{"compound": "ScNbSi2", "space_group": "Pmc21", "system": "-1.5% biaxial strain in the (001) plane", "method": "PBE", "longest distance from Si to its first shell of neighbours [Å]": 2.852, "strain normal to the (001) plane [%]": 1.371}
{"compound": "GaIn2ScO6", "space_group": "R3", "method": "PBE", "remark": "doubtful", "hole mass (harmonic mean over directions) [m_e]": 1.650}
{"compound": "GeZr2O6", "space_group": "C222", "method": "PBEsol", "remark": "doubtful", "hole mass (harmonic mean over directions) [m_e]": 3.175}
{"compound": "MoCoAl10", "space_group": "R-3", "system": "+2.4% biaxial strain in the (0001) plane, other dimensions held", "method": "PBEsol", "density of states within about 0.4 eV of the Fermi level [states/eV per atom]": 0.485, "energy relative to the unstrained cell [meV/atom]": 11.73, "mean in-plane stress, positive in tension [GPa]": 5.008}
{"compound": "ScAuCl4", "space_group": "C2/m", "system": "external pressure of 6 GPa", "method": "PBE", "calculated band gap [eV]": 0.7}
{"compound": "ordered Mg0.5Zn0.5SiO3", "space_group": "Cm", "method": "PBE", "calculated smallest direct gap [eV]": 3.567}
{"compound": "WTiLiO5", "space_group": "Amm2", "method": "CHGNet 0.3.0 (machine-learned potential)", "lowest optical phonon at the zone centre (negative if imaginary) [cm⁻¹]": 46.94}
{"compound": "P2S5", "space_group": "Fdd2", "method": "r²SCAN", "calculated smallest direct gap [eV]": 1.849}
{"compound": "cubic SrHfO3", "space_group": "Pm-3m", "system": "-1.6% uniaxial strain along [110]", "method": "PBE", "lowest optical phonon at the zone centre (negative if imaginary) [cm⁻¹]": -29.09, "mean electronic relative permittivity": 4.362, "long-wavelength refractive index (mean over directions)": 2.089}
{"compound": "ordered Hg0.25Zn0.75Se0.25Te0.75", "space_group": "P3m1", "system": "external pressure of 3 GPa", "method": "r²SCAN", "mean electron effective mass [m_e]": 0.11}
{"compound": "Ti3Si3N8", "space_group": "R3", "method": "PET-OMat-S (machine-learned potential)", "elastic constant C44 [GPa]": 58.91, "Poisson's ratio (Hill average)": 0.370, "longitudinal speed of sound in a polycrystal [km/s]": 8.710, "transverse speed of sound in a polycrystal [km/s]": 3.959, "elastic Debye temperature [K]": 592.0}
{"compound": "Cu2Au", "space_group": "I4/mmm", "system": "uniaxial [110] strain of -1%", "method": "WC", "calculated band gap [eV]": 0.0}
{"compound": "Hf2NbTa2C5", "space_group": "Imm2", "method": "PBE", "volume [Å³/atom]": 12}
{"compound": "Ag5InSn2", "space_group": "Pmm2", "method": "SCAN", "volume [Å³/atom]": 20}
{"compound": "VScC2", "space_group": "R-3m", "method": "PET-OMat-S (machine-learned potential)", "bulk modulus [GPa]": 221}
{"compound": "ordered Hf0.5Zr0.5SnO4", "space_group": "P-4m2", "method": "MACE-MPA-0 (machine-learned potential)", "lowest optical phonon at the zone centre (negative if imaginary) [cm⁻¹]": 35.33}
{"compound": "Sn4SSe2Te", "space_group": "Pm", "method": "HSE06", "calculated band gap [eV]": 0.8}
{"compound": "spinel In2CdSe4", "method": "PBE", "shear modulus (Hill average) [GPa]": 16.32, "Young's modulus (Hill average) [GPa]": 44.25, "elastic constant C11 [GPa]": 61.30, "elastic constant C12 [GPa]": 46.23, "elastic constant C44 [GPa]": 27.18, "Poisson's ratio (Hill average)": 0.356}
{"compound": "SnTiS2Se2", "system": "2D sheet, biaxial strain ε∥ = -0.5%", "method": "PBE", "work function [eV]": 5.7}
{"compound": "V3HfN4", "space_group": "Cmmm", "method": "PBEsol", "density [g/cm³]": 8.691, "mean distance to the nearest neighbour [Å]": 2.072, "lattice constant a [Å]": 5.904, "lattice constant b [Å]": 8.405, "lattice constant c [Å]": 2.983, "mean distance from the V site to its 6 nearest neighbours [Å]": 2.082}
{"compound": "vacancy-ordered double perovskite SnCs2I6", "method": "revPBE", "volume [Å³/atom]": 56, "experiment": "volume = 43.67 Å³/atom (293 K, diffraction)"}
{"compound": "ordered Sn0.5Ge0.5", "space_group": "P63/mmc", "method": "PW91", "density of states within about 0.2 eV of the Fermi level [states/eV per atom]": 0.518, "mean Fermi velocity [10⁵ m/s]": 9.776, "energy relative to the wurtzite structure [meV/atom]": 162.4}
{"compound": "SnAgLi2", "space_group": "Fm-3m", "method": "PBEsol", "formation energy [eV/atom]": -0.3}
{"compound": "SnMg14Sb", "space_group": "Amm2", "system": "(001) biaxial strain, ε = -0.8%", "method": "PBEsol", "lattice constant a [Å]": 10.00, "lattice constant b [Å]": 6.743, "lattice constant c [Å]": 10.68, "density [g/cm³]": 2.678, "mean distance to the nearest neighbour [Å]": 3.100, "shortest distance from Sn to its first shell of neighbours [Å]": 3.107}
{"compound": "PdO2", "space_group": "I41/amd", "method": "r²SCAN", "remark": "doubtful: it includes the strain energy of another functional's geometry", "formation energy [eV/atom]": -0.3}
{"compound": "Co6WTa", "space_group": "P4/mmm", "system": "-3.6% [110] uniaxial strain, lateral dimensions fixed", "method": "PBE", "mean distance to the nearest neighbour [Å]": 2.463, "shortest distance from Ta to its first shell of neighbours [Å]": 2.463, "longest distance from Ta to its first shell of neighbours [Å]": 2.561}
{"compound": "2H-WSe2", "space_group": "P63/mmc", "system": "+1% biaxial strain in the (0001) plane", "method": "r2SCAN0", "calculated smallest direct gap [eV]": 2.805, "experiment": "unstrained WSe2 (P63/mmc): smallest direct gap = 1.62 eV (spectroscopic ellipsometry)"}
{"compound": "NbVO4", "space_group": "Cmmm", "system": "(010) biaxial strain, ε = -1%", "method": "SevenNet-l3i5 (machine-learned potential)", "volume [Å³/atom]": 11}
{"compound": "Hf2ZrPb3O9", "space_group": "Pm", "method": "PBE", "hole mass (harmonic mean over directions) [m_e]": 0.636}
{"compound": "In2RuLi", "space_group": "Fm-3m", "method": "PET-MAD-S 1.6 (machine-learned potential)", "bulk modulus [GPa]": 103}
{"compound": "CaCu5-type Co5Y", "method": "PBEsol", "volume [Å³/atom]": 13, "experiment": "volume = 14.06 Å³/atom (diffraction)"}
{"compound": "HfSnSiGeO8", "space_group": "I-4m2", "method": "PBEsol", "mean electron effective mass [m_e]": 0.39}